| Formula | Space group | System | Theory | Result | expt. |
|---|---|---|---|---|---|
| TiNBr | P4/nmm | - | DD-RSH-CAM with spin-orbit coupling | theoretical energy gap 2.11 eV | - |
| MnAl₂O₄ | Pnma | - | r2SCAN+U | highest magnetic moment on any atom 4.20 μ_B; magnetisation μ0M 0.00 T; ferromagnetic stabilization energy relative to the lowest competing magnetic order -15 meV per magnetic atom | MnAl2O4 (cubic, Fd-3m): ordered moment = 3.91 μB (for Mn, 4.2 K) |
| Sc₃CS₂ | P3̄m1 | spin-orbit: if heavy | r2SCAN meta-GGA | ρph(300 K) along the best-conducting direction (r2SCAN, SOC-corrected where applicable) 21.55 micro-ohm cm; resistivity anisotropy ρ_max/ρ_min (r2SCAN, with any spin-orbit correction) 1.12; Ziman resistivity ρe-ph at T = 77 K (r²SCAN plus SOC correction, if any) 2.03 micro-ohm cm; temperature coefficient of the phonon-limited resistivity at 300 K (r2SCAN, with any spin-orbit correction) 0.409 % per K; electron Drude lifetime τD at T = 300 K from r2SCAN, with spin–orbit correction if any 12.2 fs; Drude plasma frequency calculated with r2SCAN 4.24 eV | - |
| Ca3WO6 | R-3 | - | r2SCAN+U | formation energy from the elements -3.06 eV/atom | Ca3WO6 (P21/c): formation enthalpy = -2930 kJ/mol, or -3.04 eV/atom (298 K, thermochemical tables) |
| TbCuGeH₂ | P6₃/mmc | - | DFT (PBEsol) | formation energy from the elements -0.55 eV/atom | - |
| NaCuAl₂Te₄ | Pmn2₁ | - | DD-RSH-CAM with spin-orbit coupling | theoretical energy gap 2.08 eV | - |
| NOF | Pnma | - | r2SCAN+rVV10 | density ρ 2.06 g cm⁻³; energy relative to the most stable decomposition products -11 meV per atom; crystal binding energy relative to isolated atoms 3.35 eV/atom | NOF (solid): density = 1.719 g/cm³ |
| Te3Se | P3121 | wavelength: 940, thickness: 600, diameter: 5, bias: 1.2, gap: HSE06, bands: hse06 | AMSET (on HSE06's bands) | electron mobility (μe) in the PD 1018.7 cm²/Vs; μp in the photodiode 350.4 cm²/Vs | - |
| Pb3Se2S | P63/mmc | - | r2SCAN+rVV10 | total magnetic moment per atom 0.00 Bohr magnetons per atom | - |
| Ba3Si4C2 | Ibam | - | r2SCAN meta-GGA | density ρ 3.77 g cm⁻³; crystal binding energy relative to isolated atoms 4.80 eV/atom | - |
| double perovskite La₂MgHfO₆ | - | - | r2SCAN meta-GGA | density ρ 7.28 g cm⁻³; energy relative to the most stable decomposition products -3 meV per atom; crystal binding energy relative to isolated atoms 6.93 eV/atom | - |
| Lu2CdS4 | Fd-3m | - | HSE06 hybrid DFT | theoretical energy gap 2.13 eV | band gap = 2.5 eV (powder, 300 K, optical) |